First-principles data

Within r²SCAN+rVV10, SbAsTe3 (Pnma) is found to have a mean atomic volume of 32.0 A^3/atom. Within r²SCAN+rVV10, Ge3Te4 (P-3m1) (NM calculation) is found to have an E_form of -0.04 eV atom⁻¹. Bi2SrO6 (P-31m) (temperature: 300, grain: 50) was studied in Boltzmann equation in PET-MAD, on a structure that the potential relaxed and DFT didn't, where its average κL at 300 K (MLIP, BTE) equals 6.03 W m⁻¹ K⁻¹, its MLIP-BTE lattice thermal conductivity κL in the best-conducting direction at 300 K equals 7.22 W m⁻¹ K⁻¹, its smallest principal value of the MLIP-based BTE lattice thermal conductivity tensor at 300 K equals 3.65 W m⁻¹ K⁻¹, its lattice thermal conductivity anisotropy ratio κ_max/κ_min at 300 K (BTE, machine-learned potential) equals 1.98, its isotropic average of κl at 300 K in the absence of isotopic disorder (MLFF-based Boltzmann transport calculation) equals 6.04 W m⁻¹ K⁻¹ and its mean ratio of phonon linewidth to phonon frequency at 300 K from the Boltzmann equation with MLIP force constants equals 1.25 %. DyS2 (P21/c) was studied in DFT-HSE06 (remark: 4f levels left out), where its calculated bandgap equals 0.99 eV. CdAu4P12 (P21/c) was studied in DFT-r2SCAN, where its theoretical density equals 6.37 g/cm3, its decomposition energy (negative if stable) equals 61 meV per atom and its E_coh equals 3.34 eV atom⁻¹. Within r²SCAN+rVV10, TcMo2 (I4/mmm) is found to have a theoretical density of 10.59 g/cm3, a decomposition energy (negative if stable) of 50 meV per atom, an E_coh of 6.14 eV atom⁻¹ and a D(EF) of 0.85 per eV per atom. As measured, TeO2 (P41212) has a formation enthalpy of -322.7 kJ/mol. Within DFT-r2SCAN, γ-TeO2 (P212121) is found to have an E_form of -1.06 eV atom⁻¹. Within r²SCAN+rVV10, for the best-conducting or the mean polarisation, MnY2Te7 (Cmmm) (remark: above a zero of ε1 at 2.39 eV that is too damped to count) is found to have an energy ħω_pl of the lowest plasma resonance (highest-conductivity or mean polarisation) of 16.35 eV. Within vdW-DF3-opt2, Ga4Si2As2TeSe3 (P3m1) is found to have a theoretical density of 4.72 g/cm3. Within r²SCAN+rVV10, ordered BeSe0.8S0.2 (P-4m2) (temperature: 300) is found to have a mean κ_lat at 300 K with no phonon–isotope scattering (r2SCAN phonon BTE) of 109.07 W m⁻¹ K⁻¹, a τ_4ph⁻¹/τ_tot⁻¹ for heat-carrying modes (r2SCAN-BTE, T = 300 K) of 6.2 %, a r2SCAN BTE mean free path Λ50 at 50% thermal conductivity accumulation at 300 K of 150.3 nm and an increase in lattice thermal conductivity on isotopic purification at 300 K (dispersion-corrected r2SCAN) of 73.2 %. Within DFT-HSE06, Ga2YLuBa4O10 (P-1) is found to have a calculated minimum direct energy gap of 5.01 eV and a calculated energy gap including spin-orbit interaction of 4.99 eV. Within r²SCAN+rVV10, ordered GaSb0.5P0.5 (I-42d) is found to have a theoretical density of 5.08 g/cm3, a decomposition energy (negative if stable) of 34 meV per atom and an E_coh of 3.43 eV atom⁻¹. Within r²SCAN+rVV10, GaInAc (P63mc) is found to have a net spin moment of 0.00 μB per atom. Within DFT-PBEsol, the (10-1) surface of Zr9S2 (P21/c) is found to have a surface energy γ of 1.78 J m⁻². Ga2CaP2 (P2/m) was studied in G0W0@r²SCAN, where its G₀W₀ onset energy for fast impact ionization by hot electrons equals 4.8 eV, its onset energy of fast impact ionization for holes (G0W0) equals 5.0 eV, its G0W0 electron lifetime at 15 eV above the CBM equals 0.41 fs and its calculated G0W0 band gap used for the impact ionization rates equals 1.54 eV. BeKP (Pnma) was studied in r²SCAN+rVV10, where its mean atomic volume equals 22.2 A^3/atom. Ba3Y4O9 (R3) was studied in DD-RSH-CAM with spin-orbit coupling, where its calculated DD-RSH-CAM minimum direct gap minus fundamental gap equals 0.00 eV. MgK2GeO4 (Pca21) was studied in r²SCAN+rVV10, where its bulk modulus equals 61 GPa. Within DFT-r2SCAN, a (211)-oriented Ni2SrKH6 surface (Fm-3m) is found to have a surface energy γ of 0.65 J m⁻². Ta4Ba3O12 (Im-3m) was studied in DFT-r2SCAN, where its mean atomic volume equals 13.9 A^3/atom. Within r²SCAN, at 300 K with vibrations, NiMgO3 (R-3) is found to have a vibrationally corrected r²SCAN volume at 300 K of 9.40 A^3/atom. Experimentally, SnMn3 (P63/mmc) has an ordered moment of 3 μB (hexagonal, AB-stacked breathing kagome, for Mn, neutron diffraction). Within DFT-r2SCAN, hexagonal SnMn3 is found to have a maximum atomic magnetic moment μ_max of 3.90 μB, a μ_0M_s of 0.00 T, an absolute spin polarisation at the Fermi level of 0.00 % and a ferromagnetic stabilization energy relative to the lowest competing magnetic order of -37 meV per magnetic atom. Within DFT-r2SCAN, CdInPS (R3m) (temperature: 300) is found to have a κL along c at 300 K (r2SCAN-BTE) of 17.90 W m⁻¹ K⁻¹. In the lab, SnAs (Fm-3m) shows an electron–phonon coupling constant of 0.62 (by McMillan's formula, from transport and heat capacity measurements). Within linear response in r²SCAN, rock-salt SnAs (Fm-3m) is found to have an electron-phonon interaction constant λ of 0.55. BiSnLa (Cmcm) (spin-orbit: if heavy) was studied in the bands' velocities (r²SCAN, with PBEsol's spin-orbit correction), where its Drude plasma frequency calculated with r2SCAN equals 3.47 eV. GaSbS (Pbam) was studied in r²SCAN+rVV10, where its shear modulus G equals 14 GPa and its tensile modulus equals 36 GPa. Within DFT-HSE06, Ga3In2O6N (P63mc) is found to have a calculated minimum direct energy gap of 2.43 eV and a calculated energy gap including spin-orbit interaction of 2.42 eV. Within DFT-r2SCAN, spinel ZnGa2O4 (Fd-3m) is found to have a net spin moment of 0.00 μB per atom. RhRbTe2 (P63/mmc) was studied in PBEsol, with HSE06's band energies, where its electron mobility μn parallel to c (tetragonal, trigonal or hexagonal symmetry) equals 200 cm² V⁻¹ s⁻¹. Within HSE06 with independent particles, at 589 nm, Mg2AsI6Br (P-1) (wavelength: 589) is found to have a HSE06 refractive index at 589 nm (for photon energies below the direct gap) of 2.36 and a 589 nm birefringence with the HSE06 hybrid functional (if the photon energy is less than the direct gap) of 0.206. SF4 (Fdd2) was studied in r²SCAN+rVV10, where its mean atomic volume equals 14.5 A^3/atom. Within DFT-r2SCAN, 1T-TaS2 (P-3m1) is found to have a bandwidth of hyperbolic dispersion of 0.30 eV, a C* (CIE L*C*h) of 22, a L* of 71, an a* (+ red, − green) of -3, a b* value of 21 and a lowest plasma energy Ep over electric-field directions of 2.15 eV.